PBE+D3(BJ) gives ordered W0.75Mo0.25Te2 in No. 6 (uniaxially strained by +0.75% along [001]) a unit-cell edge length a of 6.275 Å, a lattice parameter b of 3.482 Å, a lattice parameter c of 13.57 Å, a crystallographic density D_x of 9.341 g/cc, a mean nearest-neighbour distance of 2.743 Å and a shortest bond length from Te to its first coordination sphere of 2.707 Å.

DFT-PBEsol gives LaYV2O6 in No. 164 (non-spin-polarized) a unit-cell edge length a of 3.536 Å, a lattice parameter c of 11.83 Å, a crystallographic density D_x of 5.519 g/cc and a mean nearest-neighbour distance of 2.009 Å.

DFT-PBE gives Sr3MgPtO6 in R-3c (-1.6% uniaxial strain along [1-100]) a unit-cell edge length a of 9.627 Å, a lattice parameter c of 11.26 Å, a crystallographic density D_x of 6.305 g/cc, a mean nearest-neighbour distance of 2.178 Å, a shortest bond length from Sr to its first coordination sphere of 2.468 Å and a distance from strontium to the furthest atom in its first coordination sphere of 2.758 Å. When unstrained Sr3MgPtO6 (R-3c) is measured, a = 9.643, c = 11.111 Å (293 K, diffraction).

DFT-PBE gives Co3Ag3Sn2 in No. 25 ((100) biaxial strain, ε = -1%) a unit-cell edge length a of 4.520 Å, a lattice parameter b of 5.701 Å, a lattice parameter c of 5.055 Å, a crystallographic density D_x of 9.405 g/cc, a mean nearest-neighbour distance of 2.655 Å and a shortest bond length from Sn to its first coordination sphere of 2.669 Å.